MgZn7O8 (P3m1) was studied in GGA-PBEsol, where its volume equals 11.8 Å³/atom.
NaSbTe$_{2}$ (R$\bar{3}$m) (+1.2% uniaxial strain along [0001]) was studied in GGA-PBEsol, where its volume equals 31.1 Å³/atom.
Pb$_{5}$C$_{4}$Ge (R3m) was studied in PET-OMAD-S (machine-learned potential), where its volume equals 20.5 Å³/atom.
ordered Sn$_{0.125}$Si$_{0.875}$ (P3m1) (+2.4% uniaxial strain along [0001]) was studied in SCAN, where its volume equals 22.0 Å³/atom.
Within PET-OMat-S (machine-learned potential), Cs$_{3}$BiSbBr$_{9}$ (P3m1) is found to have a volume of 41.8 Å³/atom.
Experiment gives LiAlO2 (P41212) a volume of 10.52 Å³/atom (diffraction). Within GGA-PBEsol, tetragonal γ-LiAlO$_{2}$ is found to have a volume of 10.5 Å³/atom.
Experimentally, ZnO (P63mc) has a volume of 11.90 Å³/atom (298 K, diffraction). ZnO (F-43m) was studied in r²SCAN, where its volume equals 11.8 Å³/atom.
Measurements on Pd (Fm-3m) find a volume of 14.71 Å³/atom (diffraction). Within GGA-PBEsol, Pd (Fm-3m) is found to have a volume of 14.6 Å³/atom.